Calculations on In<sub>3</sub>P<sub>2</sub>Sb in Imm2 with HISS yield a calculated band gap of 0.9 eV.

With rVV10, we obtain for TiNb<sub>3</sub>S<sub>8</sub> in R3m a lowest optical phonon at the zone centre (negative if imaginary) of 97.09 cm⁻¹.

With r²SCAN, we obtain for AsTe<sub>3</sub> in P4/mmm a density of states within about 0.2 eV of the Fermi level of 0.516 states/eV per atom and a mean Fermi velocity of 12.88 10⁵ m/s.

With SevenNet-l3i5 (machine-learned potential), we obtain for K<sub>2</sub>NiBr<sub>5</sub> in I4mm a formation energy of -1.1 eV per atom.

With PET-OMat-S (machine-learned potential), we obtain for CaRuSn in P4/nmm a formation energy of -0.4 eV per atom.

Calculations on Mg3Hg3Se4Te2 in P3m1 with PET-OMat-S (machine-learned potential) yield a volume of 31 Å³ per atom.

With AM05, we obtain for CaMg in Pm-3m (remark: without LO-TO splitting) a highest zone-center phonon of 209 cm⁻¹.

Calculations on ordered Ge<sub>0.3</sub>Si<sub>0.7</sub> in R3m ((0001) biaxial strain, ε = -0.75%) with MACE-MPA-0 (machine-learned potential) yield a lowest optical phonon at the zone centre (negative if imaginary) of 60.13 cm⁻¹.

With PBEsol+DMFT, we obtain for TiSeTe in P3m1 (lattice parameters set to MnSeTe values) a largest lasting moment of a d shell in the paramagnet of 0.112 μB, a largest instantaneous moment of a d shell of 1.506 μB and a mass enhancement of the quasiparticles of 1.143.

With PET-MAD-S 1.6 (machine-learned potential), we obtain for Ga2GeTe in I-42d a bulk modulus of 54 GPa.

Calculations on CsKRb<sub>2</sub>Mg<sub>4</sub>As<sub>4</sub> in I4mm with PET-OMat-S (machine-learned potential) yield a lowest optical phonon at the zone centre (negative if imaginary) of 57.80 cm⁻¹.

With GGA-PBEsol, we obtain for Na4Ca4As3P in P-43m a transverse speed of sound in a polycrystal of 2.940 km/s and an elastic Debye temperature of 325.2 K.

With rVV10, we obtain for NbWS₂Se₂ in P6̄m2, No. 187 (at the lattice parameters of WVS₂Se₂) (remark: without LO-TO splitting) a highest zone-center phonon of 399 cm⁻¹.

Calculations on RuRhGaGe in F-43m with r²SCAN yield a formation energy of -0.4 eV per atom.

With vdW-DF3-opt2, we obtain for Pd2CdZn6 in P-62m a density of states within about 0.2 eV of the Fermi level of 0.322 states/eV per atom.

Calculations on Cs<sub>2</sub>SCl<sub>6</sub> in Fm-3m with r²SCAN yield a lowest optical phonon at the zone centre (negative if imaginary) of 53.59 cm⁻¹, a mean lattice thermal conductivity at 300 K of 0.829 W/(m K) and a mean lattice thermal conductivity at 300 K with a single isotope of each element of 0.856 W/(m K).

With HSE, we obtain for Mn2C in I4/mcm (remark: doubtful: it relaxed to a cell whose proportions differ from the given one's by over 8%) a density of states within about 0.2 eV of the Fermi level of 0.495 states/eV per atom, a spin polarisation near the Fermi level of -22.97 % and a largest spin moment on one atom of 3.637 μB.

With r²SCAN, we obtain for zinc-blende SiGe in F-43m (+0.75% uniaxial strain along [110]) (remark: without LO-TO splitting) a highest zone-center phonon of 416 cm⁻¹. In experiments on Si0.5Ge0.5 (diamond-type random alloy, Fd-3m), the highest zone-centre phonon is 490 cm⁻¹ (film, 300 K, Raman scattering).

Calculations on wolframite indium tantalate in P2/c ((001) biaxial strain, ε = +0.5%) with HSE12s yield a calculated band gap of 5.7 eV.

With GGA-PBEsol, we obtain for PtPbBiO6 in P312 (-1.2% biaxial strain in the (0001) plane) a volume of 14 Å³ per atom.

Calculations on Cu2HgPbS4 in I-42m with PET-MAD-S 1.6 (machine-learned potential) (remark: metallic, and in good metals electrons carry most of the heat; the lattice part leaves out scattering by electrons, so may be too high) yield a lowest optical phonon at the zone centre (negative if imaginary) of 46.69 cm⁻¹, a mean lattice thermal conductivity at 300 K of 1.553 W/(m K), a lattice thermal conductivity across the c axis at 300 K of 1.815 W/(m K), a lattice thermal conductivity along the c axis at 300 K of 1.030 W/(m K) and a mean lattice thermal conductivity at 300 K with a single isotope of each element of 1.559 W/(m K).

Calculations on RhAsSe in P2<sub>1</sub>3 (P = 10 GPa) with HSE yield a lowest optical phonon at the zone centre (negative if imaginary) of 134.9 cm⁻¹.

Calculations on InGa7Se6S2 in P3m1 (-1% uniaxial strain along [11-20]) with r2SCAN+D3(BJ) yield an energy relative to the unstrained cell of 0.724 meV/atom and a uniaxial stress, positive in tension of -0.963 GPa.

Calculations on AgCu<sub>2</sub>PS<sub>4</sub> in Pmn2<sub>1</sub> (+1.6% uniaxial deformation along [010]) with HSE yield a calculated smallest direct gap of 2.562 eV.